Computed values

Task: estimate the r2SCAN+rVV10 result for HfSbSe₄ (space group C2/m) (without spin polarization).
Answer: theoretical least direct gap 0.97 eV

Task: estimate the r2SCAN+rVV10 result for Au₄S (space group R3̄m).
Answer: theoretical least direct gap 0.11 eV

Q: What does HSE06 hybrid DFT give for MgRuO4 (space group I41md)?
A: The theoretical least direct gap is 0.68 eV.

Task: estimate the HSE06 hybrid DFT result for Li₂CuNbS₄ (space group I4̄).
Answer: theoretical least direct gap 2.21 eV

Q: What does HSE06 hybrid DFT give for FeInO₃ (space group Pna2₁)?
A: The theoretical least direct gap is 3.44 eV and the theoretical band gap with spin-orbit coupling is 3.40 eV.

Q: What does r2SCAN meta-GGA give for RuAl3 (space group P42/mnm)?
A: The theoretical least direct gap is 0.95 eV.

Q: What does r2SCAN+rVV10 give for LaSc₂NbS₆ (space group Cmcm) (without spin polarization)?
A: The theoretical least direct gap is 0.80 eV.

Task: estimate the r2SCANh result for LuNiO2 (space group P21/m).
Answer: theoretical least direct gap 2.19 eV, density 7.74 g/cm³ and energy above competing phases 202 meV/atom

Task: estimate the PBE0 result for SiCO4 (space group I-4).
Answer: theoretical least direct gap 10.22 eV, density 2.75 g/cm³ and energy above competing phases 231 meV/atom

Task: estimate the r2SCAN+rVV10 result for Zn2InCrS5 (space group P21/c).
Answer: theoretical least direct gap 1.62 eV

Q: What does HSE06 hybrid DFT give for Mn₂MoO₆ (space group P1̄)?
A: The theoretical least direct gap is 3.18 eV and the density is 4.97 g/cm³.

Q: What does r2SCAN meta-GGA give for La₂NiO₅ (space group C2/c)?
A: The theoretical least direct gap is 0.61 eV.

Task: estimate the HSE06+D3 result for copper(II) metaarsenite (space group P4₂/mbc).
Answer: theoretical least direct gap 3.85 eV, density 4.57 g/cm³ and energy above competing phases 14 meV/atom
In experiments on it, the density is 4.49 g/cm³ (trippkeite, single crystal).

Task: estimate the r2SCAN meta-GGA result for Ba2(AsO4)F (space group C2/m).
Answer: theoretical least direct gap 5.13 eV

Q: What does HSE06 hybrid DFT give for Fe₃O₂F₅ (space group P2₁/c)?
A: The theoretical least direct gap is 4.01 eV, the density is 4.18 g/cm³ and the energy above competing phases is 36 meV/atom.

Q: What does HSE06 hybrid DFT give for KLiMgTe₂ (space group I4̄m2)?
A: The theoretical least direct gap is 3.21 eV.

Task: estimate the r2SCAN+rVV10 result for MgGe₂Se₅ (space group Cc).
Answer: theoretical least direct gap 1.62 eV

Task: estimate the HSE06 hybrid DFT result for β-indium monoselenide.
Answer: theoretical least direct gap 1.20 eV and theoretical band gap with spin-orbit coupling 1.17 eV
When it is measured, the band gap is 1.34 eV (as the energy of the lowest free exciton, at 17 K, by optical absorption, on a single crystal).

Q: What does r2SCAN+rVV10 give for PmTaBr₈ (space group P2/c) (remark: 4f levels left out)?
A: The theoretical least direct gap is 1.82 eV.

Task: estimate the r2SCAN+rVV10 result for B₂SeS₂ (space group Cc).
Answer: theoretical least direct gap 1.87 eV

Task: estimate the HSE06 hybrid DFT result for Cu2FeGaS4 (space group I-42m).
Answer: theoretical least direct gap 1.44 eV and theoretical band gap with spin-orbit coupling 1.34 eV

Task: estimate the HSE06 hybrid DFT result for Cs4WS5 (space group P21/m).
Answer: theoretical least direct gap 1.32 eV and theoretical band gap with spin-orbit coupling 1.25 eV

Task: estimate the r2SCAN meta-GGA result for LuAl3O6 (space group Pna21).
Answer: theoretical least direct gap 5.46 eV

Task: estimate the r2SCAN+U result for NiTa2O6 (space group P42/mnm).
Answer: theoretical least direct gap 3.47 eV

Task: estimate the r2SCAN+U result for Ni₂CoMoO₆ (space group Pna2₁).
Answer: theoretical least direct gap 1.89 eV

Q: What does HSE06 hybrid DFT give for BaSrZr2O6 (space group I-42m)?
A: The theoretical least direct gap is 5.06 eV.

Task: estimate the DFT (PBEsol) result for orthorhombic perovskite SrTcO₃ (space group Pnma).
Answer: theoretical least direct gap 0.65 eV and theoretical band gap with spin-orbit coupling 0.46 eV

Task: estimate the HSE06 hybrid DFT result for MgIn₂GeN₄ (space group I4̄2m).
Answer: theoretical least direct gap 1.95 eV

Q: What does r2SCAN meta-GGA give for AgAsSe₂ (space group R3̄m)?
A: The theoretical least direct gap is 0.94 eV.
When AgAsSe2 (rocksalt (B1), Fm-3m) is measured, the band gap is 0.9 eV.

Task: estimate the r2SCAN+rVV10 result for Sb4Se5S (space group R-3m).
Answer: theoretical least direct gap 0.12 eV

Q: What does r2SCAN+U give for SrLaFeTcO₆ (space group P4/mmm)?
A: The theoretical least direct gap is 1.69 eV and the theoretical band gap with spin-orbit coupling is 1.50 eV.

Task: estimate the HSE06 hybrid DFT result for digallium pentatelluride (space group I4/m).
Answer: theoretical least direct gap 1.55 eV and theoretical band gap with spin-orbit coupling 1.44 eV
As measured, Ga2Te5 (I4/m) has a smallest direct gap of 1.36 eV (film, optical absorption corrected for scattering).